Simulation summary

ordered Al0.5Ga0.5P [P-4m2, no. 115], superlattice period 1 + 1; PBEsol+D3(BJ); hole effective mass mh* harmonically averaged over directions 0.274 m_e
MoSeTe, free-standing 2D crystal, two monolayers stacked with a 180° twist, tellurium above selenium; revPBE (remark: doubtful); electron affinity χ 4.72 eV
4H hexagonal Ag; WC; cell volume per atom 16.8 Å³/atom; vs experiment: volume 18.04 Å³/atom (diffraction)
Pt4S3Se4Te [P3m1]; PBE+D3(BJ); enthalpy of formation 0.03 eV per atom
ordered HgSe0.5S0.5 [P3m1, no. 156]; GGA-PBE; density ρ 7.351 g/cc; average nearest-neighbour interatomic distance 2.630 Å; a 4.337 Å; lattice constant c 7.104 Å; average bond length from S to its 4 closest atoms 2.622 Å
Re4S2Se5Te [P3m1]; PBE+D3(BJ); DOS near EF (about ±0.4 eV) 0.697 states/eV per atom
hexagonal MnNiSi; r²SCAN; DOS near EF (about ±0.4 eV) 0.512 states/eV per atom; spin polarisation in the vicinity of the Fermi level -15.68 %; maximum local spin moment 2.861 Bohr magnetons
Ge2SiCAs4O2 [P1, no. 1], superlattice period 2 + 2; GGA-PBEsol; hole effective mass mh* harmonically averaged over directions 0.481 m_e
Zn2PI, sheet, two layers, parallel, I over P; HSE06 (remark: doubtful); VBM depth below vacuum 4.89 eV
FeSeS [P2/m, no. 10], superlattice period 1 + 1; HSE06; calculated band-gap energy 1.37 eV
ordered InSe0.5S0.5, free-standing 2D crystal, 2L, θ = 0°, Se-over-hollow registry; PBE+D3(BJ); a 3.939 Å; average nearest-neighbour interatomic distance 2.593 Å; out-of-plane distance between the outermost atoms 13.46 Å; spacing d between monolayer centers in the bilayer 8.189 Å
GeSiO4 [I41md]; GGA-PBEsol; cell volume per atom 8.6 Å³/atom